DFT results

SevenNet-l3i5 (machine-learned potential) run on Cu3KO2 in R-3m finished: lowest optical phonon frequency at Γ (imaginary shown as negative) = 21.27 cm-1
SevenNet-l3i5+D3(BJ) (machine-learned potential) run on rhombohedral MoS2 finished: K_0 = 67 GPa; vs lab value: bulk modulus = 49 GPa (3-layer polytype, powder, 300 K, synchrotron X-ray diffraction)